{"formula": "HfZr4N5", "sg": "I4/m", "case": "neutral Zr vacancy, 30-atom cell", "xc": "r2SCAN", "mean outward relaxation of the nearest neighbours around the defect [Å]": 0.093, "largest atomic shift in the host crystal [Å]": 0.140}
{"formula": "Zr3C2", "sg": "R-3c", "case": "neutral C vacancy, 30-atom cell, C-rich", "xc": "MACE-MPA-0 (machine-learned potential)", "formation energy E_f [eV]": 1.85}
{"formula": "HfZr2N2", "sg": "P2/m", "xc": "PBE", "electronic DOS in a window of about ±0.4 eV centered on the Fermi energy [states/eV per atom]": 0.472, "enthalpy of mixing ΔH_mix from the R-3m end members Hf3N2 and Zr3N2 [meV atom⁻¹]": -4.427}
{"formula": "Fe2Co2Ni", "sg": "Imm2", "xc": "PBE", "average volume per atom [A^3/atom]": 11.2}
{"formula": "wurtzite zinc(II) sulfide(10-10) surface", "sg": "P63mc", "case": "9.8 Å thick layer", "xc": "WC", "valence band maximum below the vacuum level [eV]": 5.98, "experimental value": "ZnS (phase not stated): ionisation energy = 7.5 eV (photothreshold)"}
{"formula": "M'-type yttrium orthotantalate(010) surface", "case": "16.3 Å thick layer", "xc": "PW91", "calculated energy gap [eV]": 4.11, "experimental value": "YTaO4 (P2/c): optical gap = 5.1 eV (at an unstated temperature, from absorption and luminescence, on a powder)"}
{"formula": "β-Mn2V2O7", "sg": "C2/m", "xc": "HSE06", "remark": "not the ground state", "calculated energy gap [eV]": 1.38, "experimental value": "band gap = 1.75 eV (beta, monoclinic thortveitite-like, powder, UV-vis diffuse reflectance)"}
{"formula": "anti-CdI2-type disilver fluoride(11-20) surface", "case": "4.4 Å thick layer", "xc": "r2SCAN", "E_surf [J m⁻²]": 0.84}
{"formula": "Mg3ZnSe3S", "sg": "P4/mmm", "xc": "PBEsol", "density [g/cc]": 4.429, "avg. NN distance rNN [Å]": 2.665, "lattice parameter a [Å]": 5.330, "c [Å]": 5.375, "average distance between S and its 6 nearest neighbours [Å]": 2.673, "average distance between Se and its 6 nearest neighbours [Å]": 2.673}
{"formula": "In2GaAlSb4", "sg": "Cm", "xc": "WC", "calculated energy gap [eV]": 0.00}
{"formula": "Al3N2P", "sg": "P3m1", "case": "iron on the aluminum site (FeAl) (site 3 of 6), site fraction 1/18", "xc": "PBE", "energy of substitution [eV]": 2.32}
{"formula": "Ga6P2As3Sb", "sg": "Cm", "xc": "PBEsol", "formation enthalpy [eV/atom]": -0.27}